hexagonal Cu₃Te₂Se (P6̄m2) | DFT (PBE) | density of states within about 0.4 eV of the Fermi energy: 0.357 states/eV per atom
orthorhombic MnFePdNi₅ (Amm2), -1.2% strain applied along the [010] axis | DFT (PBE) | density of states within about 0.2 eV of the Fermi energy: 0.709 states/eV per atom | spin polarization ratio near the Fermi energy: -45.61 % | largest atomic spin magnetic moment: 3.444 μB | strain energy Es: 0.761 meV/atom | tension-positive uniaxial stress: -1.727 GPa
triclinic Na₇LiB₄O₁₀ (P1) | DFT (PBEsol) | computed band gap: 3.59 eV
monoclinic AuGaAl₂Sb₄ (Cm) | PET-MAD-S 1.6 (machine-learned potential) | polycrystalline shear modulus in the Voigt-Reuss-Hill approximation: 16.53 GPa | polycrystalline Young's modulus (Hill): 44.95 GPa | νH: 0.360 | isotropic aggregate VP: 3.638 km s⁻¹ | isotropic aggregate VS: 1.701 km s⁻¹ | Debye characteristic temperature from elastic data: 184.8 K
L21 MnRh₂Ti | vdW-DF-C09 | computed band gap: 0.00 eV
hexagonal TaNb₂P₃ (P6̄m2) | PET-OMAD-S (machine-learned potential) | ΔHf: -1.07 eV atom⁻¹
orthorhombic In₂GaAlN₄ (Pmm2) | DFT (PBE) | volume per atom: 13.0 Å3/atom
Na2MoO4 (Fd-3m), +1.5% biaxial strain in the (111) plane, other dimensions held | GLLB-SC | computed band gap: 6.68 eV [observed: unstrained Na2MoO4 (Fd-3m): optical gap = 4.57 eV (absorption edge from [F(R)hv]^2 plot, UV-Vis diffuse reflectance)]
tetragonal KLaTi₂O₆ (P4/mmm) | DFT (PBE) | minimum optical phonon frequency ω_min at the Γ point (imaginary modes negative): -112.6 cm⁻¹
GaAlSb2 (P-4m2), -2% biaxial strain in the (001) plane | RPBE | volume per atom: 30.6 Å3/atom
orthorhombic Ta₂NbSi₆ (C222), biaxially strained by -1% in the (001) plane | r2SCAN meta-GGA (remark: doubtful: the average over energy may be far from the value at the Fermi level itself, and can even change the other way) | density of states within about 0.2 eV of the Fermi energy: 0.362 states/eV per atom
orthorhombic TiW (Cmmm), biaxially strained by +0.8% in the (010) plane | MACE-MPA-0 (machine-learned potential) | strain energy Es: 1.566 meV/atom | mean in-plane stress (negative in compression): 1.925 GPa
monoclinic Ba₂LaNbO₆ (C2/m), ε_biax = +1.5% in the (010) plane, all other strains zero | AM05 (remark: doubtful) | harmonic average of the effective mass of holes over crystal directions: 2.045 m_e
HfZrN₂Br₂, 2D sheet, uniaxial strain of +6% in the sheet plane, transverse to the shortest primitive vector | HSE06 hybrid DFT | computed min. direct gap: 3.240 eV
trigonal Cu₂InAlO₄ (P3̄m1), ε_biax = +1.6% in the (0001) plane, all other strains zero | DFT (PBEsol) | computed min. direct gap: 1.228 eV
tetragonal ZrSiO₄ (P4̄2₁m) | SevenNet-0 (machine-learned potential) | ΔHf: -2.84 eV atom⁻¹ [observed: ZrSiO4 (zircon, I41/amd): formation enthalpy = -2033.4 kJ/mol (298 K)]
rhombohedral In₄P₂AsSb (R3m), biaxially strained by +1.6% in the (0001) plane | LAK | strain energy Es: 5.075 meV/atom | mean in-plane stress (negative in compression): 1.748 GPa
GaAs | vdW-DF-cx | volume per atom: 22.9 Å3/atom [observed: volume = 22.59 Å³/atom (diffraction)]
HfZrVSe₆, 2D sheet | DFT-LDA (remark: doubtful: it includes the strain energy of another functional's geometry) | ΔHf: -0.99 eV atom⁻¹
monoclinic NaLi₃H₈N₄ (C2), at 3 gigapascals | PET-MAD-S 1.6+D3(BJ) (machine-learned potential) (remark: doubtful: it relaxed to a cell whose proportions differ from the given one's by over 8%; without LO-TO splitting) | highest optical phonon frequency at Γ: 3521 cm⁻¹
monoclinic SnHfSiO₆ (P2), at 3 gigapascals | DFT (PBE) | computed band gap: 3.65 eV
cubic ZrTa (Pm3̄m) | DFT (PBEsol) | ΔHf: 0.20 eV atom⁻¹
monoclinic PdCo₂NiO₄ (P2/m), biaxially strained by -1.5% in the (100) plane | optB88-vdW (remark: doubtful) | density of states within about 0.2 eV of the Fermi energy: 0.224 states/eV per atom
fcc LaH₃, +1% strain applied along the [110] axis | DFT (PBEsol) | minimum optical phonon frequency ω_min at the Γ point (imaginary modes negative): 330.3 cm⁻¹